Simulation summary

GFN1-xTB (tight binding) predicts that an isolated sheet of PbSe (uniaxial strain of +1% in the sheet plane, transverse to the shortest primitive vector) has an energy relative to the unstrained cell of 0.493 meV/atom and a uniaxial stress, positive in tension of 0.370 N/m.
DFT-r2SCAN gives Y2La4O9 in C2/m ((100) in-plane biaxial strain of -1.5%) a hole mass (harmonic mean over directions) of 1.578 m_e, an energy relative to the unstrained cell of 4.045 meV/atom and a mean in-plane stress, positive in tension of -2.814 GPa.
rVV10 gives GaB2N2Sb in Cm a volume of 19.4 Å³/atom.
HSE06@PBE predicts that Ga2Si2O7 in C2/c has a calculated band gap of 5.83 eV.
PBE+D3(BJ) predicts that Mo2Se3Te in P3m1 (under uniaxial strain of -0.5% in the [11-20] direction) has a lowest optical phonon at the zone centre (negative if imaginary) of 30.38 cm⁻¹.
GFN1-xTB (tight binding) gives Sn4Ge9Si3 in P3m1 (under uniaxial strain of -1.5% in the [0001] direction) an energy relative to the unstrained cell of 1.706 meV/atom and a uniaxial stress, positive in tension of -1.395 GPa.
PBEsol+D3(BJ) predicts that α-quartz GeO2 has a calculated smallest direct gap of 3.257 eV. In experiments on GeO2 (P3121), the band gap is 6.6 eV (hexagonal, quartz type).
DFT-PBEsol gives GeSiC2 in R3m (in the unit cell of SnSiC2) a mean distance to the nearest neighbour of 2.006 Å and a mean distance from the Ge site to its 4 nearest neighbours of 2.069 Å.
DFT-PBE predicts that Mo5Ge3 in I4/mcm has a volume of 15.2 Å³/atom.
DFT (LDA) predicts that Ga2In2Se3Te in Cm ((100) in-plane biaxial strain of +1%) has an energy relative to the unstrained cell of 1.496 meV/atom and a mean in-plane stress, positive in tension of 0.866 GPa.
Tersoff (force field) gives 4H-Ge ((0001) in-plane biaxial strain of +0.75%) a lowest optical phonon at the zone centre (negative if imaginary) of 74.28 cm⁻¹.
DFT-PBEsol predicts that AlGaLi2O4 in Pc ((001) in-plane biaxial strain of +3%) has a longest distance from O to its first shell of neighbours of 2.079 Å and a strain normal to the (001) plane of -1.962 %.
HSE06@PBE predicts that K2HfCl6 in Fm-3m has a calculated band gap of 5.65 eV.
WC predicts that a sheet of FeBr2 has a net moment of 1.33 μB/atom.
rVV10 gives BN in P6_3/mmc ((0001) in-plane biaxial strain of +3.6%) a volume of 9.9 Å³/atom. Experimentally, unstrained BN (P63/mmc) has a volume of 9.04 Å³/atom (diffraction).
revTPSS gives Mn2SeTe in P2/m (remark: doubtful: it includes the strain energy of another functional's geometry) an energy of formation of -0.24 eV/atom.
DFT-PBEsol predicts that Ir2TiHfSi4 in Pm (under uniaxial strain of -2% in the [010] direction) has a volume of 14.4 Å³/atom.
r2SCAN+D4 predicts that GaCuSiO4 in Cc ((001) in-plane biaxial strain of +0.5%) has a mean electron mass of 1.05 m_e.
MACE-MPA-0 (machine-learned potential) predicts that SnSc2CoO6 in P-6m2 has an elastic constant C44 of 66.57 GPa.
DFT-PBE predicts that SbInS2Te in Imm2 (remark: without LO-TO splitting) has a top optical phonon of 289 cm-1.
DFT-PBE gives Bi3GaSc2 in P-6m2 ((11-20) in-plane biaxial strain of -0.75%) a density of states within about 0.2 eV of the Fermi level of 0.648 states/eV per atom, an energy relative to the unstrained cell of 0.291 meV/atom and a mean in-plane stress, positive in tension of -0.262 GPa.
rVV10 predicts that CuSb2GaS5 in P3m1 has a volume of 21.3 Å³/atom.
DFT-PBE gives Y2Sc3N5 in C2/m (+2% biaxial strain in the (100) plane) (remark: doubtful: the gap is so narrow that the bands may be crossed or inverted) a calculated smallest direct gap of 0.714 eV.
RPBE predicts that an isolated sheet of BiNaCl4 has a calculated smallest direct gap of 2.868 eV.
DFT-PBEsol predicts that AgAu2Pt in F-43m has an energy of formation of 0.06 eV/atom.
HSE06@PBE gives LiPO3 in R-3c a calculated smallest direct gap of 6.249 eV.
DFT-PBE gives SiWO5 in I4mm (1.5 GPa) (remark: doubtful) a mean electron mass of 1.10 m_e.
DFT-r2SCAN gives cubic HfO2 in Fm-3m a bulk modulus of 279 GPa. Experiment gives HfO2 (PbCl2 type, Pnma) a bulk modulus of 340 GPa.
HSE06@PBE predicts that CsO in Immm (4 GPa) has a calculated smallest direct gap of 3.613 eV.
mBJ predicts that TiZrPb2O6 in P4/mmm has a hole mass (harmonic mean over directions) of 0.536 m_e.
optB88-vdW gives BiCuH4 in Cmmm a density of states within about 0.2 eV of the Fermi level of 0.221 states/eV per atom.
DFT-PBEsol gives Al8CoLu2 in P4/mmm a lattice constant a of 4.138 Å, a lattice constant c of 10.94 Å, a density of 5.539 g/cm³, a mean distance to the nearest neighbour of 2.703 Å, a shortest distance from Co to its first shell of neighbours of 2.437 Å and a longest distance from Co to its first shell of neighbours of 2.437 Å.